First-principles data

[PBE0@PBE] monoclinic In₂GaP₃ (Cm, #8): calculated direct gap Eg,dir = 2.284 eV
[RPBE] hexagonal GeSiO₄ (P6₃, #173), -1.5% biaxial strain in the (0001) plane, other dimensions held: calculated direct gap Eg,dir = 4.465 eV
[PBE+D3(BJ)] Sb₂Te₃, isolated sheet, -1.5% biaxial strain in its plane: calculated direct gap Eg,dir = 0.981 eV
[HSE06@PBE] orthorhombic MgZn₂O₃ (Cmc2₁, #36), +4.5% shear strain between [010] and [100]: calculated direct gap Eg,dir = 3.535 eV; vs experimental value: MgZn2O3 (alloy, P63mc): band gap 3.99 eV (film, optical transmission)
[revPBE] cubic BSb: calculated direct gap Eg,dir = 2.390 eV
[HSE06@PBE] monoclinic HfPtS₄ (P2/m, #10), -1.6% uniaxial strain along [001]: calculated direct gap Eg,dir = 1.719 eV
[HSE06@PBE] cubic BaZrO₃: calculated direct gap Eg,dir = 5.276 eV; vs experimental value: smallest direct gap 4.86 eV (cubic perovskite, UV-visible transmittance)
[rev-vdW-DF2] Hf2S3Se (P3m1): calculated direct gap Eg,dir = 1.316 eV
[PBE] CaCu2O2 (I41/amd): calculated direct gap Eg,dir = 1.512 eV
[HSE06] AlInGa4P4As2 (Cm), -2% biaxial strain in the (100) plane: calculated direct gap Eg,dir = 2.211 eV
[HSE06@PBE] monoclinic Be₅ZnO₆ (Cm, #8): calculated direct gap Eg,dir = 6.000 eV
[PBE] Rb2BrCl (P4/mmm): calculated direct gap Eg,dir = 4.521 eV
[PBE] monoclinic Al₃GaO₆ (Cm, #8), +1.5% biaxial strain in the (010) plane: calculated direct gap Eg,dir = 3.738 eV; vs experimental value: Al3GaO6 (alloy, R-3c): band gap 7.88 eV (film, XPS energy-loss onset)
[PBEsol] LaCuTi2O6 (P4/mmm): calculated direct gap Eg,dir = 1.257 eV
[r²SCAN] CdZn2S3 (P3m1), -3.6% uniaxial strain along [1-100]: calculated direct gap Eg,dir = 1.802 eV
[GW (G0W0@PBE)] hexagonal GaS: calculated direct gap Eg,dir = 2.769 eV; vs experimental value: smallest direct gap 3.05 eV
[WC] rhombohedral Ru₄Ge₃C (R3, #146), +1% uniaxial strain along [0001] (remark: doubtful: the gap is so narrow that the bands may be crossed or inverted): calculated direct gap Eg,dir = 0.147 eV
[rev-vdW-DF2] PbZnSe2 (R3m): calculated direct gap Eg,dir = 1.021 eV
[PBEsol] CdZnGa4O8 (F-43m): calculated direct gap Eg,dir = 2.017 eV
[PBE] As₄S₃Se₃, isolated sheet: calculated direct gap Eg,dir = 1.143 eV
[PBEsol] tetragonal Ga₂AlP₃ (I4̄m2, #119), -2.4% biaxial strain in the (001) plane, other dimensions held: calculated direct gap Eg,dir = 1.725 eV
[PBE0@PBE] tetragonal SnSiO₄ (P4̄2₁m, #113), on the lattice of SnGeO4: calculated direct gap Eg,dir = 3.757 eV
[PBEsol] rhombohedral HfZr₄O₁₀ (R3̄m, #166), at 20 GPa: calculated direct gap Eg,dir = 3.937 eV
[PBE] monoclinic In₄Ga₂P₅As (Pm, #6), +1% biaxial strain in the (100) plane: calculated direct gap Eg,dir = 0.305 eV